Simulation summary

* BN in P-6m2, -3% biaxial strain in the (0001) plane, other dimensions held: HSE06@PBE computed smallest direct gap 6.095 eV; vs experimental value: BN (hexagonal (h-BN), P63/mmc): smallest direct gap 6.4 eV (film, 300 K, photocurrent spectroscopy)